- SiP₂O₇ (silicon diphosphate) in P6₃/m, No. 176, initial space group P63/m: PBEsol calculated smallest direct gap 6.000 eV
- CdMg₂Se₆Zn₃ in P3m1, No. 156, +1% biaxial strain in (112̄0), no Poisson relaxation: PBEsol hole effective mass (harmonic mean over directions) 0.376 m0, strain energy E_s 1.703 meV/atom, average of the two in-plane principal stresses (tension taken as positive) 1.237 GPa
- TaWO4 in I41md: PET-OMat-S (machine-learned potential) (remark: doubtful: it relaxed to a cell whose proportions differ from the given one's by over 8%; without LO-TO splitting) highest optical phonon frequency at Γ 785 cm^-1
- Pt5ZnAs in P4/mmm: MACE-MPA-0 (machine-learned potential) average volume per atom 15.9 Å^3/atom
- AgIn in Pm3̄m, No. 221: AM05 (remark: doubtful: it includes the strain energy of another functional's geometry) energy per atom referenced to the P4mm structure 27.86 meV/atom
- Al₂Gd₃Ge₂Pt₄ in Cmcm, No. 63: PBE+U average volume per atom 20.4 Å^3/atom
- BiSbTe₃ in Immm, No. 71: PBEsol+D3(BJ) (remark: doubtful: it includes the strain energy of another functional's geometry) E_f 0.00 eV per atom
- CdO₆Sr₂Te in C2/m, No. 12: PBE calculated energy band gap 1.82 eV [observed: CdO6Sr2Te (P21/c): band gap = 3.8 eV (powder, diffuse reflectance)]
- PbS₂Zn in R3̄m, No. 166: LAK average volume per atom 22.0 Å^3/atom
- HfN₃Zr₂ in P3̄m1, No. 164, [0001] axis strained by +2.25%, remaining dimensions unchanged: PBEsol density of electronic states g(E) within roughly 0.2 eV on either side of the Fermi level 0.318 states/eV per atom
- ZnPbSi in P63/mmc: r²SCAN average volume per atom 21.5 Å^3/atom
- CaFe2O4-type CaCo₂O₄, -1% uniaxial deformation along [100]: r²SCAN average electron effective mass 1.83 m0
- LaBiFe2O6 in R32, at 2.5 GPa: PBEsol calculated energy band gap 0.00 eV [observed: LaBiFe2O6 (orthorhombic perovskite, Pnma) at ambient pressure: band gap = 2.17 eV (ceramic, UV-Vis-NIR diffuse reflectance)]
- Ba₂O₅Sb₂ in P2₁/c, No. 14: HSE06@PBE calculated energy band gap 2.64 eV
- NaGa2 in I4/mmm: MACE-MPA-0 (machine-learned potential) (remark: doubtful: it relaxed to a cell whose proportions differ from the given one's by over 8%) bulk modulus B 26 GPa
- Al₂AsCTl in P4mm, No. 99, biaxially strained by +1% in the (001) plane: revTPSS (remark: doubtful) density of electronic states g(E) within roughly 0.2 eV on either side of the Fermi level 0.068 states/eV per atom
- Co₂Mg in P6₃/mmc, No. 194, spin-unpolarized: PBE (remark: doubtful: it includes the strain energy of another functional's geometry) energy relative to the ferromagnetically initialized state 65.42 meV per Co atom
- FPW in P6̄m2, No. 187: r²SCAN+rVV10 density of electronic states g(E) within roughly 0.2 eV on either side of the Fermi level 0.845 states/eV per atom
- O₉Pb₃Ti₂Zr in Pmm2, No. 25: PBEsol largest Ti–ligand distance in the first coordination shell 2.014 Å
- InAlO3 in R3c: r²SCAN calculated energy band gap 2.89 eV
- ordered Cd₀.₅Zn₀.₅Te in R3m, No. 160, +2% biaxial strain in (0001), no Poisson relaxation: bond-order (force field) lowest optical-branch frequency at the BZ center (negative for an imaginary mode) 61.82 cm^-1
- AlB₃N₂P₂ in Amm2, No. 38: PET-MAD-S 1.6 (machine-learned potential) average volume per atom 10.1 Å^3/atom
- CsNbF₆ (cesium hexafluoroniobate(V)) in R3̄, No. 148, -1.5% uniaxial deformation along [0001]: PBEsol length of lattice vector c 8.012 Å, volumetric mass density 3.816 g/cm³, ⟨d_NN⟩ 2.057 Å, shortest Nb–neighbor distance in the first coordination shell 1.905 Å, largest Nb–ligand distance in the first coordination shell 1.905 Å [observed: unstrained CsNbF6 (R-3): a = 7.866, c = 8.162 Å (diffraction structure determination)]
- CSiSn₂ in R3m, No. 160, at 2 GPa: rVV10 density of electronic states g(E) within roughly 0.2 eV on either side of the Fermi level 0.429 states/eV per atom, Fermi velocity averaged over the Fermi surface 6.657 10⁵ m/s
- CHgRu₃ in Pm3̄m, No. 221: PET-OMat-S (machine-learned potential) E_f 0.39 eV per atom
- Li₄O₁₆Ti₅V₃ in Cm, No. 8: PBE+U average volume per atom 10.6 Å^3/atom
- Pb₄S₂SnTe₃ in C2/m, No. 12, biaxially strained by -0.5% in the (001) plane: PBEsol average volume per atom 29.7 Å^3/atom
- ordered Ta₀.₅Nb₀.₅C in R3̄m, No. 166, at 5 GPa: PET-OMat-S (machine-learned potential) average volume per atom 11.2 Å^3/atom
- dhcp aluminium, +3% biaxial strain in (0001), no Poisson relaxation: r²SCAN density of electronic states g(E) within roughly 0.2 eV on either side of the Fermi level 0.391 states/eV per atom, Fermi velocity averaged over the Fermi surface 13.54 10⁵ m/s, strain energy E_s 18.23 meV/atom, average of the two in-plane principal stresses (tension taken as positive) 5.484 GPa
- Ag₃Ni₃Sn₂ in P6̄m2, No. 187: MACE-MPA-0 (machine-learned potential) second-order elastic constant C44 33.05 GPa, ν_VRH 0.359, aggregate compressional wave velocity V_P 3.860 km s⁻¹, S-wave velocity of the polycrystalline material 1.811 km s⁻¹, Θ_D (elastic) 240.2 K
- Al₂AsBi₂In in Cm, No. 8: PBEsol lowest optical-branch frequency at the BZ center (negative for an imaginary mode) 28.01 cm^-1
- Hf₃O₁₆Ti₂Zr₃ in C2, No. 5: PBE a 11.52 Å, lattice constant b 5.072 Å, length of lattice vector c 10.11 Å, volumetric mass density 7.158 g/cm³, ⟨d_NN⟩ 1.984 Å, β angle of the conventional unit cell 114.2 deg